V2CN in P4/mmm, (110) surface, 4.1 Å film by PBEsol (remark: doubtful: it includes the strain energy of another functional's geometry) -> γ_surf 1.56 J/m2
hafnium cobalt nickel silicide Hf2CoNi3Si4 in Cm, no. 8, (010) surface, slab thickness = 5.6 Å by PET-OMat-S (machine-learned potential) (remark: doubtful: the cell's symmetry or starting geometry may have kept it from a lower structure) -> γ_surf 2.14 J/m2
B4N2PAs in P3m1, (11-20) surface, 7.4 Å film by PBE (remark: doubtful: the cells may differ in a second way, such as a distortion that only some of them made, so their differences needn't come from the stated change) -> electron affinity χ 3.96 eV
half-Heusler zirconium nickel tin, (110) surface, slab thickness = 6.4 Å by PBEsol -> work function 4.17 eV
NaBaP in P-62m, (10-10) surface, 20.4 Å film by PBEsol -> VBM depth below vacuum 2.37 eV
scandium niobium silicide ScNbSi4 in F222, no. 22, (110) surface, slab thickness = 6.4 Å by PBE -> work function 4.08 eV
TaCo2Cu in P3m1, (11-20) surface, 5.3 Å film by r²SCAN -> work function 4.38 eV
platinum cobalt oxide PtCoO2 in R-3m, no. 166, -2.25% biaxial strain in the (0001) plane, indexed on the ordered cell by RPBE -> near-Fermi-level density of states (DOS, window half-width ≈ 0.4 eV) 0.279 states/eV per atom
RuNiSi2 in P21 by PBEsol (remark: doubtful) -> isotropic shear modulus μ (Hill approximation) 103.7 GPa, VRH-averaged elastic modulus E 270.8 GPa, VRH Poisson's ratio 0.305, polycrystalline longitudinal sound velocity 7.027 km/s, isotropic aggregate VS 3.720 km/s, θD from the mean sound velocity 541.3 K
HfZr2CN2 in P-3m1 by RPBE -> near-Fermi-level density of states (DOS, window half-width ≈ 0.4 eV) 0.286 states/eV per atom
lithium zinc antimonide in Cmc21, no. 36, neutral Sb vacancy, 24-atom cell, μi = μi(pure element) by SevenNet-l3i5 (machine-learned potential) -> formation enthalpy 1.73 eV
rock-salt NaBr in Fm-3m, (110) surface, 12.6 Å film by AM05 -> electron affinity χ 1.87 eV; vs experiment: NaBr (Fm-3m): electron affinity = 0.4 eV (experimental parameter quoted from the review by Poole et al.)
tantalum(V) oxide in Pmmn, no. 59, (100) surface, slab thickness = 7.7 Å by PBE -> electron affinity χ 4.03 eV; vs experiment: Ta2O5 (phase not stated): electron affinity = 3.3 eV
GaSe, sheet by r²SCAN -> VBM depth below vacuum 6.14 eV
β-Mn-type Mo3Al2C, C-site Si, substitution level 1/4 by PBEsol -> near-Fermi-level density of states (DOS, window half-width ≈ 0.4 eV) 0.629 states/eV per atom
vanadium(III) fluoride in R-3c, no. 167 by BLYP (remark: doubtful) -> near-Fermi-level density of states (DOS, window half-width ≈ 0.4 eV) 0.658 states/eV per atom, DOS spin polarization near EF 100 %
Tl3Cl2I in P-6m2, no. 187 by PBE -> lattice parameter a 4.585 angstrom, c 12.38 angstrom, theoretical density 5.975 g/cm3, average nearest-neighbor distance ⟨dNN⟩ 3.314 angstrom, shortest interatomic distance 3.269 angstrom
orthorhombic BaCl2 in Pnma, (010) surface, 9.4 Å film by PET-OMAD-S (machine-learned potential) -> γ_surf 0.27 J/m2
titanium niobium silicide TiNbSi2 in Immm, no. 71, (010) surface, slab thickness = 8.9 Å by PBEsol -> near-Fermi-level density of states (DOS, window half-width ≈ 0.2 eV) 0.645 states/eV per atom
Sc3InN4 in Pm-3m, neutral N vacancy (next to 6 Sc), 32-atom cell, from the pure elements by LDA -> formation enthalpy 4.37 eV
PbSiGe2 in P-4m2, no. 115, neutral F interstitial, 32-atom supercell by LDA -> near-Fermi-level density of states (DOS, window half-width ≈ 0.4 eV) 0.186 states/eV per atom
CaGeSi in R3m by PBE -> volume 23.4 Å³/atom
ZnTe in P63mc by PBEsol -> lattice parameter a 4.286 angstrom, c 14.05 angstrom, theoretical density 5.734 g/cm3, average nearest-neighbor distance ⟨dNN⟩ 2.625 angstrom, shortest interatomic distance 2.623 angstrom; vs experiment: ZnTe (F-43m): density = 5.51 g/cm³ (300 K)
beta-tin(IV) nitride by r²SCAN -> volume 16.6 Å³/atom
wurtzite cuprous chloride in P63mc, no. 186, (11-20) surface, slab thickness = 7.4 Å by HSE06 -> computed min. direct gap 3.023 eV; vs experiment: bulk CuCl (F-43m): band gap = 3.4 eV (direct)
CsRbCu2Hf2N4 in I-42m by PET-OMAD-S (machine-learned potential) -> maximum phonon frequency at Γ (simulation cell) 672.5 cm⁻¹, formation energy referenced to the P-4m2 phases of RbCuHfN2 and CsCuHfN2 2.692 meV/atom
Zn4SnSiO8 in F-43m, no. 216, O-site P (1-fold site), substitution level 1/32 by PBEsol -> cell spin magnetic moment 1 Bohr magnetons, largest on-site spin moment 0.239 Bohr magnetons
InAlPAs in R3m, no. 160 by WC -> computed band gap Eg 1.30 eV
Mg2CdSnZn4O8 in P1, no. 1 by PBEsol -> mean Sn–neighbor distance (4 nearest neighbors) 2.196 angstrom
quartz-type germanium oxide, (0001) surface, slab thickness = 7.6 Å by LDA -> electron affinity χ 5.79 eV
tin lead sulfide Sn3PbS4 in Pm-3m, no. 221 by PET-OMat-S (machine-learned potential) -> incompressibility 55 GPa
Mo6C5 in C2/m, B substituting for C (site 2 of 3), 1 in 15 by PBEsol -> substitution energy -0.58 eV